Calculated properties

zinc-blende HgSe (F-43m, cubic)
functional: PET-MAD-S 1.6+D3(BJ) (machine-learned potential)
K0: 48 GPa
expt.: bulk modulus = 50 GPa (zincblende)

Si7Ge (P-43m)
functional: GFN1-xTB (tight binding)
K0: 82 GPa

α-Sn (Fd-3m)
functional: DFT-PBE
K0: 34 GPa
expt.: bulk modulus = 42.5 GPa (semiconducting form)

PbCuO2 (P4mm)
functional: DFT (LDA)
K0: 62 GPa

Cd3Zn3S5Se (P3m1, trigonal)
functional: MACE-MPA-0 (machine-learned potential)
K0: 54 GPa

Li8GeO6 (P6_3cm, hexagonal)
functional: PET-OMat-S (machine-learned potential)
K0: 74 GPa

wurtzite GaAs (P6_3mc, hexagonal)
functional: DFT (r2SCAN)
K0: 72 GPa
expt.: GaAs (F-43m): bulk modulus = 74.9 GPa (300 K)

CdI2 (P42/nmc)
functional: DFT (LDA)
K0: 16 GPa
expt.: CdI2 (CdI2 type, P-3m1): bulk modulus = 18.04 GPa (298 K, isothermal, Hill average from single-crystal constants, Brillouin scattering)

Cr2GeO4F2 (Pnma)
functional: CHGNet 0.3.0 (machine-learned potential)
remark: not the ground state
K0: 80 GPa

CdHgSe2 (R3m)
functional: PET-MAD-S 1.6 (machine-learned potential)
K0: 47 GPa

IrRhCo2 (R-3m, rhombohedral)
functional: MACE-MPA-0 (machine-learned potential)
K0: 249 GPa

BaY2CoO5 (Immm)
functional: SevenNet-0 (machine-learned potential)
K0: 114 GPa

Cs3Bi (Fm-3m, cubic), on the lattice of Rb3Bi
functional: SevenNet-l3i5 (machine-learned potential)
K0: 13 GPa

In3GaSb2As2 (P-4m2)
functional: DFT-PBEsol
K0: 50 GPa

CaMg2N2 (P-3m1)
functional: PET-OMAD-S (machine-learned potential)
K0: 109 GPa

HfMo3N4 (P-3m1, trigonal)
functional: PET-OMAD-S (machine-learned potential)
K0: 319 GPa

Li2ReMoO6 (R-3, rhombohedral)
functional: MACE-MPA-0 (machine-learned potential)
K0: 129 GPa

Rb2IBr (P4/mmm, tetragonal)
functional: PBE+D3
K0: 13 GPa

SnGeSi2O8 (Cmm2)
functional: DFT-PBEsol
K0: 246 GPa

SnC (F-43m), on the lattice of TiC
functional: optB88-vdW
K0: 293 GPa

Al2AsSb (P-4m2, tetragonal)
functional: PET-MAD-S 1.6 (machine-learned potential)
K0: 62 GPa

IrAgCuAl9 (P4mm, tetragonal)
functional: MACE-MPA-0 (machine-learned potential)
K0: 104 GPa

RuFeSe4 (P2/m)
functional: DFT (r2SCAN)
K0: 131 GPa

NdNiO3 (Pm-3m)
functional: PET-OMat-S (machine-learned potential)
remark: not the ground state
K0: 163 GPa

Ga2Al2N3P (Pm, monoclinic)
functional: PET-OMAD-S (machine-learned potential)
K0: 143 GPa

Cd2SeTe (P3m1, trigonal)
functional: bond-order (force field)
K0: 43 GPa

FeCoB2 (I-4m2, tetragonal)
functional: PET-OMat-S (machine-learned potential)
K0: 269 GPa

In3GaSe4 (P3m1, trigonal)
functional: PBEsol+D3
K0: 33 GPa

AlAsO4 (I-4, tetragonal), on the lattice of AlPO4
functional: MACE-MPA-0 (machine-learned potential)
K0: 24 GPa
expt.: unstrained AlAsO4 (low-quartz type, P3121): bulk modulus = 36 GPa (single crystal, single-crystal X-ray diffraction in diamond-anvil cell)

GeSSe (P3m1, trigonal)
functional: PBE+D3(BJ)
K0: 39 GPa

SrCaPI (P4/mmm, tetragonal)
functional: WC
K0: 41 GPa

NaY2CuS4 (Cmcm, orthorhombic)
functional: DFT-PBEsol
K0: 57 GPa